DFT results

PBEsol run on Sn2Si3Ge4C (P3m1) (remark: doubtful: it includes the strain energy of another functional's geometry) finished: excess enthalpy over a mechanical mixture of P3m1 Sn2Si3C5 and P3m1 Sn2Si3Ge5 = 239.7 meV per atom
r2SCAN run on Ti2SiGe (P2_1/m), neutral titanium vacancy (V_Ti) (site 4 of 4), 32-atom cell, from the pure elements (remark: doubtful: it includes the strain energy of another functional's geometry) finished: formation enthalpy = 2.47 eV
LDA run on In3P2As (P3m1), (11-20) surface, 8.5 Å film finished: conduction band minimum below the vacuum level = 4.29 eV
SevenNet-l3i5 (machine-learned potential) run on In3Ga3Te5Se (Pm) finished: isotropic shear modulus μ (Hill approximation) = 18.59 GPa, VRH Young's modulus = 48.13 GPa, highest zone-center phonon frequency of the computed cell = 125.9 cm^-1, excess enthalpy over a mechanical mixture of P2/m InGaTe2 and P2/m InGaSe2 = 3.039 meV per atom, ν (Hill average) = 0.294, longitudinal sound speed in the polycrystalline material = 3.199 km s⁻¹
r2SCAN run on NiIrSi2 (Pmn2_1) finished: V/N = 13.3 Å³/atom
r²SCAN+D3(BJ) run on TiMo2TaS8 (Pmm2), chlorine substituting for sulfur (Cl_S) (next to 1 Mo and 2 Ti), 1 in 32 finished: ΔE_sub = -1.05 eV
PBE run on MnZn5Se6 (Pmm2), bismuth substituting for selenium (Bi_Se) (site 4 of 4), 1 in 12 finished: unit-cell parameter a = 4.042 Å, b lattice parameter = 12.40 Å, lattice parameter c = 5.798 Å, average distance from the dopant site to its 4 nearest neighbors = 2.702 Å, lattice volume change on a per-atom basis = 1.785 %
rev-vdW-DF2 run on NbW3Te8 (Pm), neutral tellurium vacancy (V_Te) (site 3 of 8), 24-atom cell finished: electronic density of states near the Fermi level (within about 0.4 eV) = 0.419 states/eV per atom
EAM (force field) run on AgCu2Al3 (C2) finished: V/N = 15.3 Å³/atom
PW91 run on rock-salt ScN (Fm-3m), (001) surface, 4.5 Å film (remark: doubtful: it includes the strain energy of another functional's geometry) finished: surface energy γ = 1.27 J/m2
HSE03 run on diamond-cubic Ge (Fd-3m), (111) surface plane, 6.7 Å film, hydrogen-capped finished: ionisation energy = 4.92 eV
HSE06 run on face-centered cubic Sr, (001) surface plane, 15.0 Å film finished: computed energy band gap = 0.00 eV [experiment: bulk Sr (Fm-3m): band gap = 0 eV (a metal, no gap)]
PBE+D3(BJ) run on CuSe (P4/nmm), isolated sheet, 4 layers finished: electronic density of states near the Fermi level (within about 0.2 eV) = 0.682 states/eV per atom
PBE+D3(BJ) run on GaSe (P-6m2), sheet, 4 layers finished: energy of cleavage = 0.30 J/m2
PBE+D4 run on Al2PAs (P3m1), (11-20) surface plane, 3.9 Å film finished: computed energy band gap = 2.12 eV
r2SCAN run on Ni3In2Sb2 (C2/m) finished: ΔHf = -0.17 eV per atom
PBE run on InGaP2 (P3m1), (11-20) surface plane, 6.1 Å film finished: computed energy band gap = 1.13 eV [experiment: bulk In0.5Ga0.5P (alloy): band gap = 1.99 eV (13 K, direct)]
rev-vdW-DF2 run on WMoS3Se (Cm), iron substituting for molybdenum (Fe_Mo) (next to 5 S and 1 Se), 1 in 4 finished: net spin magnetic moment per cell = 2.003 μ_B, maximum atom-resolved spin moment = 1.737 μ_B
PBE run on Ge3Si6C (Cm), (010) surface, 7.5 Å film finished: ionisation energy = 4.71 eV
PBE run on In2GaAs2Sb (Imm2), (100) surface plane, 8.8 Å film finished: computed minimum direct band gap = 0.867 eV
PBE run on BeZnSTe (R3m), (11-20) surface, 7.8 Å film finished: conduction band minimum below the vacuum level = 3.35 eV
PBEsol run on NaTlSb2Te4 (P-1), neutral thallium-on-tellurium antisite defect (Tl_Te) (next to 2 Na, 3 Sb and 1 Tl), 32-atom cell finished: average outward displacement of the defect's nearest neighbors = 0.020 Å, maximum atomic displacement in the host lattice = 0.237 Å
PBE run on Hf3TiN4 (Pmm2) finished: unit-cell parameter a = 3.108 Å, b lattice parameter = 5.373 Å, lattice parameter c = 5.374 Å
rVV10 run on AlBP2 (P-6m2) finished: computed energy band gap = 0.87 eV
r²SCANh run on calcite-type AlBO3, silicon substituting for aluminum (Si_Al), 1 in 8 finished: computed widest gap in the density of states around EF = 4.865 eV, computed energy separation between the highest filled and lowest empty states = 1.613 eV, net spin magnetic moment per cell = 1 μ_B, maximum atom-resolved spin moment = 0.302 μ_B
PBEsol run on RbInBr4 (P21/c), (010) surface, 7.2 Å film finished: computed minimum direct band gap = 2.618 eV
PET-OMat-S (machine-learned potential) run on Cs4Cd3PbBr12 (Im-3m) finished: ΔHf = -1.39 eV per atom
CHGNet 0.3.0+D3(BJ) (machine-learned potential) run on low cristobalite (SiO2) finished: V/N = 13.7 Å³/atom [experiment: volume = 14.27 Å³/atom (diffraction)]
vdW-DF run on Sc2CuGeN4 (P-6m2) finished: electronic density of states near the Fermi level (within about 0.2 eV) = 0.413 states/eV per atom
PBE run on HfTiSi4 (F222) finished: ΔHf = -0.51 eV per atom
PBE run on TaNbP2 (Imm2), under -2% of biaxial strain in the (001) plane ({001} on the underlying tetragonal axes) finished: unit-cell parameter a = 3.265 Å, b lattice parameter = 3.280 Å, lattice parameter c = 11.67 Å
r2SCAN run on RuPdGe2 (P2_1), (100) surface plane, 14.5 Å film finished: computed energy band gap = 0.00 eV